First-principles data

Ge2 Pb1 Te3 (space group Cm), +1% biaxial strain in the (001) plane; DFT (PBEsol) (remark: doubtful); direction-averaged optical dielectric constant 40.13; direction-averaged n(0) 6.335
barium zinc tungstate (space group Fm-3m); HLE16; direction-averaged optical dielectric constant 4.257; direction-averaged n(0) 2.063; birefringence n_∥ − n_⊥ relative to the optic axis 0.000
lithium tetraselenophosphate (space group Pmn2_1), at 6 GPa; r²SCAN+D3(BJ); direction-averaged optical dielectric constant 5.102; direction-averaged n(0) 2.259
Al1 K1 S2 (space group Ama2); SG4; direction-averaged optical dielectric constant 3.191; direction-averaged n(0) 1.786
Li2HfO3 (space group C2/m); DFT (r2SCAN); direction-averaged optical dielectric constant 3.580; direction-averaged n(0) 1.892
K2TeBr4I2 (space group I4/mmm); DFT (r2SCAN); direction-averaged optical dielectric constant 4.186; direction-averaged n(0) 2.046
LiAg3In2Cl6 (space group C2); DFT (r2SCAN); direction-averaged optical dielectric constant 4.265; direction-averaged n(0) 2.065
Al2 Be1 Te4 (space group I-4); DFT (r2SCAN); direction-averaged optical dielectric constant 7.113; direction-averaged n(0) 2.667; birefringence n_∥ − n_⊥ relative to the optic axis 0.002
AgAuZnCl4 (space group I-4); DFT (PBEsol); direction-averaged optical dielectric constant 3.914; direction-averaged n(0) 1.978
Ruddlesden–Popper Sr4Ti3O10; DFT (r2SCAN); direction-averaged optical dielectric constant 5.095; direction-averaged n(0) 2.257; birefringence n_∥ − n_⊥ relative to the optic axis -0.039 [expt.: electronic permittivity 4.7 (powder, infrared reflectivity fit)]
Br1 Ca4 Cl1 H6 (space group C2/m), +1.5% biaxial strain in the (010) plane; DFT (LDA); direction-averaged optical dielectric constant 5.109; direction-averaged n(0) 2.260
Cs2 I1 N3 (space group P4/mbm); DFT (PBEsol); direction-averaged optical dielectric constant 3.092; direction-averaged n(0) 1.758; birefringence n_∥ − n_⊥ relative to the optic axis -0.121